Simulation summary

DFT-r2SCAN gives K$_{2}$InSb [Pbcm, No. 57] a shear modulus of 12 GPa and a modulus of elasticity in tension of 29 GPa.
r²SCAN+U gives MnGeO3 [C2/c] an atomic volume of 11.9 Å3/atom. Measurements on MnGeO3 (Pbca) find a volume of 12.20 Å³/atom (diffraction).
DFT-r2SCAN predicts that LaMnN$_{2}$ [Pmmn, No. 59] has a volumetric mass density of 6.86 g/cc, a formation energy with respect to competing phases of -43 meV/atom and an energy of cohesion of 5.33 eV per atom.
r²SCAN, from the Fermi surface gives Li6Mg3Tl [P21/m] an average Drude plasma frequency of 5.19 eV.
Boltzmann equation in r²SCAN, with Sc's mass set to 88.9 predicts that Sc2Si2O7 [P21/m] (temperature: 300, grain: 20, mass of: Sc, mass: 88.9) has an average lattice thermal conductivity at 300 K for a grain size of 20 nm (BTE, r2SCAN, atomic mass of one element modified) of 2.05 W/m·K.
TASK gives MgCdSeS [P3m1, No. 156] a calculated TASK band gap indirectness (E$_{dir}$ − E$_{g}$) of 0.00 eV.
DFT-r2SCAN predicts that perovskite MnVO$_{3}$ (remark: the magnetic order is undecided) has a highest magnetic moment on any atom of 4.01 Bohr magnetons, a saturation magnetisation μ_0M_s of 1.43 T and an energy gain of the FM state over the most stable alternative spin configuration of 1 meV per magnetic atom.
DFT-r2SCAN gives MnAl$_{2}$Si(10-12) surface [P6$_{3}$/mmc, No. 194] a γ$_{surf}$ of 1.50 J/m2.